Q: What does Tersoff (force field) give for bromellite (beryllium oxide)?
A: The energy relative to the P42/mnm structure is -162.8 meV/atom.

Q: What does EAM (force field) give for tetragonal Au<sub>4</sub>Ti (I4/m) (-0.75% uniaxial strain along [100])?
A: The volume is 17 Å³/atom.

Q: What does PET-OMAD-S (machine-learned potential) give for orthorhombic AgCuO<sub>2</sub> (Pmmm) (remark: without LO-TO splitting)?
A: The highest zone-center phonon frequency is 536 cm-1.

Q: What does HSE06 give for trigonal Ge<sub>8</sub>Si<sub>3</sub>Sn (P3m1) (remark: without LO-TO splitting)?
A: The highest zone-center phonon frequency is 403 cm-1.

Q: What does PBEsol give for tetragonal LiLuS<sub>2</sub> (I4<sub>1</sub>/amd)?
A: The formation energy is -1.9 eV/atom.

Q: What does LDA give for I-copper tungsten sulfide?
A: The volume is 20 Å³/atom.

Q: What does PBEsol give for trigonal HgS<sub>2</sub>Zn (P3m1)?
A: The formation energy is -0.5 eV/atom.

Q: What does PBEsol give for hexagonal I<sub>2</sub>MgZn (P6<sub>3</sub>/mmc)?
A: The elastic constant C44 is -1.16 GPa.

Q: What does HSE06 give for tetragonal NbRu<sub>6</sub>Si<sub>4</sub>W (I4/mmm) (+0.5% uniaxial strain along [001])?
A: The density of states within about 0.4 eV of the Fermi level is 0.347 states/eV per atom.

Q: What does DD-PBE0 give for rhombohedral Cl<sub>6</sub>K<sub>2</sub>RbSc (R-3) (+1.5% uniaxial strain along [11-20], other dimensions held)?
A: The theoretical smallest direct gap is 8.243 eV.

Q: What does rSCAN give for orthorhombic Cd2Mg2STe2Se (Amm2)?
A: The volume is 30 Å³/atom.

Task: estimate the HSE06 result for trigonal AlBaGe<sub>2</sub>In (P3m1).
Answer: formation energy -0.4 eV/atom

Q: What does PBEsol give for cubic Co<sub>2</sub>MnSn (Fm-3m) (+3% biaxial strain in the (001) plane, other dimensions held)?
A: The lowest optical phonon at the zone centre (negative if imaginary) is 180.1 cm⁻¹.

Q: What does DD-r²SCANH give for RbIrSe2 (R-3m) (on the lattice of KIrSe2)?
A: The theoretical smallest direct gap is 2.008 eV.

Task: estimate the MS-B86bl result for rhombohedral Ge<sub>5</sub>SiSn<sub>2</sub> (R3m).
Answer: density of states within about 0.2 eV of the Fermi level 0.145 states/eV per atom

Q: What does r²SCAN+SOC give for SrLaPt2Ga2 (P-3m1)?
A: The density of states within about 0.2 eV of the Fermi level is 0.573 states/eV per atom.

Task: estimate the r²SCAN result for rhombohedral Ga<sub>4</sub>P<sub>4</sub>SZn (R3m) (+0.5% biaxial strain in the (11-20) plane).
Answer: volume 20 Å³/atom

Task: estimate the r²SCANh result for MgZn2In2O6 (R3m).
Answer: theoretical smallest direct gap 1.959 eV

Q: What does HSE06 give for tetragonal CuLiO<sub>4</sub>Sr<sub>2</sub> (P4/mmm)?
A: The volume is 13 Å³/atom.

Q: What does PBEsol give for Rb2BiIO6 (Fm-3m) (remark: without LO-TO splitting)?
A: The highest zone-center phonon frequency is 658 cm-1.

Task: estimate the r²SCAN result for rhombohedral Ga<sub>5</sub>P<sub>3</sub>Sb<sub>2</sub> (R3m) (+3% biaxial strain in the (11-20) plane, other dimensions held).
Answer: theoretical band gap 0.0 eV

Task: estimate the MACE-MPA-0 (machine-learned potential) result for tetragonal Co<sub>4</sub>Cu<sub>5</sub> (I4/mmm).
Answer: bulk modulus 153 GPa

Task: estimate the PBEsol result for rhombohedral barium orthovanadate (R-3m) (at 8 GPa).
Answer: volume 14 Å³/atom
Experimentally, Ba3V2O8 (R-3m) at ambient pressure has a volume of 15.79 Å³/atom (diffraction).

Task: estimate the TASK result for ScAlO3 (R3c) (remark: doubtful).
Answer: mean electron effective mass 2.73 m_e

Task: estimate the HSE06 result for In3GaAlP5 (Cm).
Answer: formation energy -0.4 eV/atom

Task: estimate the PBEsol result for trigonal CdCuO<sub>3</sub>Zn (P-3m1).
Answer: net magnetic moment 0.2 μB/atom

Q: What does HSE06 give for WC-type niobium nitride (-3% biaxial strain in the (10-10) plane, other dimensions held)?
A: The density of states within about 0.2 eV of the Fermi level is 0.046 states/eV per atom.

Q: What does SG4 give for tetragonal MgTe<sub>2</sub>Zn (I-42d) (-0.5% biaxial strain in the (110) plane)?
A: The volume is 30 Å³/atom.

Q: What does PBEsol give for tetragonal BaS<sub>5</sub>Sr<sub>4</sub> (I4/mmm)?
A: The static dielectric constant is 13.

Task: estimate the r²SCAN result for Sc3Bi2Se (Immm) (on the lattice of Sc3Sb2Se).
Answer: lowest optical phonon at the zone centre (negative if imaginary) 51.52 cm⁻¹

Task: estimate the HSE06 result for RbTlSb2S4 (C2) (remark: doubtful: it relaxed to a cell whose proportions differ from the given one's by over 8%).
Answer: theoretical band gap 2.1 eV

Q: What does r²SCAN+rVV10 give for NiAu4Ag (P4/mmm)?
A: The formation energy is 0.0 eV/atom.